First-principles data

As measured, ZnCN2 (I-42d) has a volume of 13.16 Å³/atom (293 K, diffraction).
Task: estimate the PET-OMat-S (machine-learned potential) result for tetragonal ZnCN2 (zinc carbodiimide) [I-4m2].
Answer: volume 13.5 Å³ per atom

Experiment gives unstrained MnPd (Pm-3m) a volume of 15.63 Å³/atom (diffraction).
Task: estimate the HSE06 result for B2 MnPd [Pm-3m] ((001) in-plane biaxial strain of +2.4%) (remark: not the ground state).
Answer: volume 15.7 Å³ per atom